orthorhombic ZnCaLi2Rb2Se4 (No. 21) was studied in DFT-PBEsol (remark: without LO-TO splitting), where its highest optical phonon frequency at Γ equals 400 cm⁻¹. tetragonal ordered IrGa0.5Al0.5 (No. 123) was studied in DFT-PBEsol (remark: without LO-TO splitting), where its highest optical phonon frequency at Γ equals 371 cm⁻¹. Within PET-MAD-S 1.6 (machine-learned potential), GaAl4As5 (I-4) (remark: without LO-TO splitting) is found to have a highest optical phonon frequency at Γ of 354 cm⁻¹. Within DFT-PBEsol, trigonal Ga2Au2ScSr (No. 164) (lattice parameters set to SrYAu2Ga2 values) (remark: without LO-TO splitting) is found to have a highest optical phonon frequency at Γ of 201 cm⁻¹. Within DFT-PBEsol, tetragonal CaO (No. 136) (remark: without LO-TO splitting) is found to have a highest optical phonon frequency at Γ of 487 cm⁻¹. As measured, CaO (Fm-3m) has a highest zone-centre phonon of 311 cm⁻¹. Within DFT-PBEsol, monoclinic Sn2PbCdTe4 (No. 10) (remark: without LO-TO splitting) is found to have a highest optical phonon frequency at Γ of 118 cm⁻¹. Within CHGNet 0.3.0 (machine-learned potential), Zn4S3Se (P-4m2) (at 4 GPa) (remark: without LO-TO splitting) is found to have a highest optical phonon frequency at Γ of 286 cm⁻¹. Within DFT-PBEsol, rock-salt ScSe (Fm-3m) (+1.5% biaxial strain in the (110) plane) (remark: without LO-TO splitting) is found to have a highest optical phonon frequency at Γ of 245 cm⁻¹. SO2 (P42/mbc) was studied in r2SCAN+D3(BJ) (remark: without LO-TO splitting), where its highest optical phonon frequency at Γ equals 1260 cm⁻¹. Experiment gives SO2 (Aea2) a highest zone-centre phonon of 1322 cm⁻¹ (infrared absorption). triclinic Sc2Ag2SeSTe2 (No. 1) (lattice parameters set to Ag2In2SeSTe2 values) was studied in DFT-PBEsol (remark: without LO-TO splitting), where its highest optical phonon frequency at Γ equals 333 cm⁻¹. Within DFT-PBEsol, trigonal InSc4YN6 (No. 156) (remark: without LO-TO splitting) is found to have a highest optical phonon frequency at Γ of 620 cm⁻¹. monoclinic CaN2Cl2 (No. 12) ((001)-plane biaxial strain: +2.4%) was studied in rVV10 (remark: without LO-TO splitting), where its highest optical phonon frequency at Γ equals 2310 cm⁻¹. orthorhombic RhV (No. 65) was studied in HISS (remark: without LO-TO splitting), where its highest optical phonon frequency at Γ equals 387 cm⁻¹. Al5P2As2Sb (Imm2) (at 6 GPa) was studied in DFT (r2SCAN) (remark: without LO-TO splitting), where its highest optical phonon frequency at Γ equals 465 cm⁻¹. Within DFT (r2SCAN), rhombohedral Al2ScCNO (No. 166) (remark: without LO-TO splitting) is found to have a highest optical phonon frequency at Γ of 772 cm⁻¹. Within GFN1-xTB (tight binding), orthorhombic W3S8O (No. 65) (pressurized to 8 GPa) (remark: without LO-TO splitting) is found to have a highest optical phonon frequency at Γ of 713 cm⁻¹.